DFT results

Crystal; Space group; Case; observed; Theory; Polycrystalline P-wave velocity [km s⁻¹]; Polycrystalline shear wave velocity [km s⁻¹]; Elastic Debye temperature θD [K]
LuTiRu₂; No. 225; -; -; DFT (PBEsol); 5.056; 2.621; 347.7
ScAuGe; F-43m; -; -; PET-OMAD-S (machine-learned potential); 4.283; 2.107; 260.3
ZnO; No. 216; external pressure of 6 GPa; "ZnO (P63mc) at ambient pressure: longitudinal speed of sound 6.4 km/s (300 K), Debye temperature 416 K; ZnO (zincite, P63mc) at ambient pressure: transverse speed of sound 2.95 km/s"; PET-OMAD-S (machine-learned potential); 5.981; 2.357; 353.8
ordered MgTe₀.₅Se₀.₅; No. 8; -; -; DFT (PBEsol); 4.006; 1.861; 201.8
fluorite-type PtGa₂; -; -; -; PET-MAD-S 1.6 (machine-learned potential); 3.386; 0.926; 121.0
MgSr; No. 221; -; -; PET-OMAD-S (machine-learned potential); 3.665; 2.111; 213.2
zinc blende GaAs; -; external pressure of 6 GPa; "GaAs (F-43m) at ambient pressure: longitudinal speed of sound 5.15 km/s (acoustic velocity for backward Brillouin scattering), transverse speed of sound 3.35 km/s (single crystal, 300 K, piezoelectrically active shear mode); GaAs (cubic, F-43m) at ambient pressure: Debye temperature 345 K (300 K)"; PET-OMAD-S (machine-learned potential); 5.020; 2.606; 314.6
cubic AlSb; -; under biaxial strain of +1.5% in the (001) plane; unstrained AlSb (F-43m): longitudinal speed of sound 4.85 km/s (298 K), transverse speed of sound 2.84 km/s, Debye temperature 292 K (referred to 0 K); DFT (PBEsol); 4.622; 2.632; 281.6
Ta₂VB₆; No. 166; -; -; DFT (PBE); 7.580; 4.566; 726.6
YRh₃C; No. 221; -; -; PET-OMAD-S (machine-learned potential); 5.658; 2.864; 396.8
ordered SrTe₀.₇₅S₀.₂₅; No. 221; -; -; DFT (PBEsol); 3.876; 2.260; 230.3
rock salt TaC; No. 225; external pressure of 6 GPa; TaC (rock salt, Fm-3m) at ambient pressure: Debye temperature 590 K (powder, calorimetric, specific heat); PET-OMAD-S (machine-learned potential); 6.059; 3.300; 496.7